stannite-type Cu2FeSnSe4: calculated and measured properties

Lattice constant c
- calculated, r2SCAN meta-GGA: 11.21 Å
- calculated, DFT (PBE): 11.33 Å
- calculated, DFT (PBEsol): 11.08 Å
- expt.: 11.261 Å (polycrystal, X-ray diffraction)
- expt.: 11.283 Å (tetragonal)
- expt.: 11.33 Å (stannite, 300 K)

Formation energy
- calculated, SevenNet-l3i5 (machine-learned potential): -0.266 eV/atom
- calculated, r2SCAN meta-GGA: -0.358 eV/atom
- calculated, DFT (PBE): -0.252 eV/atom
- calculated, DFT (PBEsol): -0.214 eV/atom
- expt.: -254 kJ/mol, or -0.329 eV/atom (formation enthalpy, 298.15 K, calorimetry of direct synthesis from the elements)

Density
- calculated, DFT (PBE): 5.421 g/cm³
- calculated, DFT (PBEsol): 5.752 g/cm³
- calculated, r2SCAN meta-GGA: 5.58 g/cm³
- expt.: 5.59 g/cm³ (tetragonal, X-ray density)
- expt.: 5.63 g/cm³ (tetragonal, calculated from X-ray cell)

Lattice constant a
- calculated, DFT (PBEsol): 5.665 Å
- calculated, DFT (PBE): 5.778 Å
- calculated, r2SCAN meta-GGA: 5.726 Å
- expt.: 5.705 Å
- expt.: 5.705 Å (tetragonal)
- expt.: 5.704 Å (polycrystal, X-ray diffraction)
- expt.: 5.694 Å (tetragonal)